DFT results

Compound, Symmetry, System, Functional, Remark, Result, experiment
WMg6, #225, -, LDA, -, volume 21.0 Å3/atom, -
WIr2Co, #40, -, rVV10+SOC, doubtful: it includes the strain energy of another functional's geometry, relative energy vs. the Amm2 polymorph 7.63 meV/atom, -
FeCo2Cd, #123, -, PBEsol+SOC, -, N(E) within ~0.2 eV of E_F 0.939 states/eV per atom; maximum site-projected spin moment 2.777 μ_B; max. abs. orbital moment on a single atom 0.077 μ_B, -
ZrGe4SiN8, I-4, -, PET-OMat-S (machine-learned potential), -, ΔE_f -0.36 eV/atom, -
CaCuCl6, R-3, -, vdW-DF-C09, "doubtful: the run may have ended in a false, metastable or unconverged electronic or spin state", magnetization M 0.00 Bohr magnetons per atom, -
ScCdGa, #187, on the lattice of ScAgGa, r²SCAN, -, N(E) within ~0.2 eV of E_F 0.593 states/eV per atom; Fermi-surface average of v_F 5.047 10⁵ m/s, -
MgTaCoAu, #99, -, SCAN+rVV10, -, ΔE_f -0.22 eV/atom, -
Lu3PBi2, P-3m1, "-2.25% biaxial strain in the (0001) plane, other dimensions held", HSE06, -, N(E) within ~0.2 eV of E_F 0.165 states/eV per atom, -
CuAlOTe, #129, -, SevenNet-l3i5 (machine-learned potential), without LO-TO splitting, top zone-centre optical mode 547 1/cm, -
Ti4PdCu, #123, -, vdW-DF3-opt1, -, volume 15.3 Å3/atom, -
PtPd3Ni4, #139, +1.5% biaxial strain in the (001) plane, GGA-PBEsol, -, lattice parameter a 3.828 Å; c lattice constant 13.94 Å; mass per unit volume 12.18 g/cm^3; ⟨d_NN⟩ 2.587 Å; shortest Pd–neighbor distance in the first coordination shell 2.586 Å; longest Pd–neighbour distance in the first coordination sphere 2.706 Å, -
ZrMo2SnSe8, #10, at 4 GPa, v2-sregTM, -, N(E) within ~0.4 eV of E_F 0.402 states/eV per atom, -
C10H6N4O4, #69, -, r2SCAN+D3(BJ), -, volume 9.4 Å3/atom, "volume = 9.86 Å³/atom (293 K, diffraction)"
PoSe3, #229, +2.25% biaxial strain in the (001) plane, MS0, -, volume 26.3 Å3/atom, -
Re4Fe2CoNi3, P4mm, -, r²SCAN, -, N(E) within ~0.2 eV of E_F 0.758 states/eV per atom; spin polarisation of the electronic states near the Fermi level 4.47 %; maximum site-projected spin moment 2.667 μ_B, -
Ag2SnSe2Te, #36, -, PBE0-1/3, -, computed band gap 2.10 eV, -
ZnAl2B6, P63/mmc, -, GGA-PBEsol, -, volume 8.6 Å3/atom, -
C8H2Cl4O4, #12, at 3 GPa, r2SCAN+D3(BJ), -, m_h* (harmonic average over directions) 2.755 m_0, -
Ge2Bi2S5, #164, -1.2% biaxial strain in the (0001) plane, r2SCAN+rVV10, -, threshold energy for strong absorption (10 per micrometer) 1.535 eV; reflectance at 589 nm 52.26 %; refractive index at 589 nm 5.400; 589 nm extinction coefficient 2.070; refractive index at 193 nm 0.877; 193 nm extinction coefficient 1.784, -
hexagonal Gd2O2S, -, +0.75% biaxial strain in the (11-20) plane, GGA-PBEsol, -, maximum site-projected spin moment 6.778 μ_B; strain-induced change in total energy 1.065 meV/atom; ⟨σ_∥⟩ (tension positive) 1.532 GPa, "unstrained Gd2O2S (P-3m1): ordered moment = 6.78 μB (powder, for Gd, 1.8 K, magnetisation plateau above 12 T)"
Zr2TiS2Se4, #156, -2% biaxial strain in the (0001) plane, rVV10, -, volume 23.2 Å3/atom, -
PtNi2CuRu4, #99, -, GGA-PBEsol, -, C33 333.2 GPa; C44 186.2 GPa; Poisson's ratio (Voigt–Reuss–Hill average) 0.308; longitudinal sound velocity v_l (polycrystalline) 5.889 km/s; polycrystalline transverse sound velocity 3.101 km/s; Debye temperature from elastic constants 443.2 K, -
C2H7N3S2, P-1, -, LDA, doubtful, m_h* (harmonic average over directions) 3.517 m_0, -
Ag3AsO4, #218, -2% biaxial strain in the (001) plane, r²SCAN, -, volume 14.3 Å3/atom, unstrained Ag3AsO4 (P-43n): volume = 14.31 Å³/atom (diffraction)